Simulation summary

SrCl2 [P42/mnm], on the lattice of CaCl2 by DFT-LDA => theoretical energy gap 5.33 eV; vs measured: unstrained SrCl2 (Fm-3m): band gap = 7.5 eV (Cl K and L2)
monoclinic Al4In2S3Se3 [Cm] by HSE06+D3(BJ) => theoretical energy gap 2.09 eV
RbAcSe2 [P63/mmc], on the lattice of RbAcTe2 by HSE => theoretical energy gap 2.97 eV
triclinic SSc4Te5 [P-1] by GGA-PBEsol => theoretical energy gap 0.00 eV
tetragonal Ag4Cl5Na [I4/mmm], +1.5% uniaxial strain along [001], other dimensions held by HSE => theoretical energy gap 2.61 eV
monoclinic Pb3Se2Te [C2/c] by r²SCAN => theoretical energy gap 0.77 eV
AuInS2 [R-3m], +2% uniaxial strain along [0001] by HSE => theoretical energy gap 1.68 eV
trigonal Al3BP3Sb [P3m1], at 4 GPa by GGA-PBEsol => theoretical energy gap 0.00 eV
MgSnSSe [C2/m] by HSE => theoretical energy gap 1.52 eV
orthorhombic Mg3S4Sr [Cmmm] by M06 => theoretical energy gap 4.12 eV
monoclinic Al2As2InP [Cm] by HSE => theoretical energy gap 1.60 eV
HfPbO4 [I-4m2] by HSE => theoretical energy gap 2.68 eV